DFT results

Within PET-OMat-S (machine-learned potential), B4N2PAs in P3m1 (at 6 GPa) is found to have an average volume per atom of 9.0 Å³/atom.
Within HSE03, ordered In$_{0.8}$Al$_{0.2}$Sb$_{0.4}$P$_{0.6}$ in No. 8 is found to have an average volume per atom of 28.0 Å³/atom.
Within PBEsol, YAgAl in No. 187 is found to have an average volume per atom of 20.9 Å³/atom.
ordered In$_{0.6}$Al$_{0.4}$P$_{0.6}$As$_{0.4}$ in No. 44 was studied in BLYP, where its average volume per atom equals 26.4 Å³/atom.
ScMo$_5$ in No. 12 (at 12 GPa) was studied in WC, where its average volume per atom equals 15.2 Å³/atom.
1T-PtS$_2$ (+3% biaxial strain in the (10-10) plane) was studied in LDA, where its average volume per atom equals 17.4 Å³/atom. Experimentally, unstrained PtS2 (P-3m1) has a volume of 18.26 Å³/atom (diffraction).
Within PBEsol+D3(BJ), Ba$_2$C$_3$ in No. 58 is found to have an average volume per atom of 21.9 Å³/atom.
Within r2SCAN, Ba$_3$Sc$_2$Cu$_2$O$_5$S$_2$ in No. 139 (-1.5% uniaxial strain along [001]) is found to have an average volume per atom of 16.5 Å³/atom.
Within rVV10, 1T-SnSe$_2$ (+2.25% uniaxial strain along [1-100]) is found to have an average volume per atom of 27.2 Å³/atom. Experimentally, unstrained SnSe2 (P-3m1) has a volume of 25.73 Å³/atom (diffraction).
Within r2SCAN, MgP$_4$O$_8$ in No. 2 is found to have an average volume per atom of 13.2 Å³/atom.
Within PET-OMat-S+D3(BJ) (machine-learned potential), ordered Ge$_{0.5}$Si$_{0.5}$O$_2$ in No. 109 (+1% uniaxial strain along [110]) is found to have an average volume per atom of 8.8 Å³/atom.
Within PBEsol, ordered AlP$_{0.5}$As$_{0.25}$Sb$_{0.25}$ in No. 38 (+1.5% biaxial strain in the (001) plane) is found to have an average volume per atom of 23.4 Å³/atom.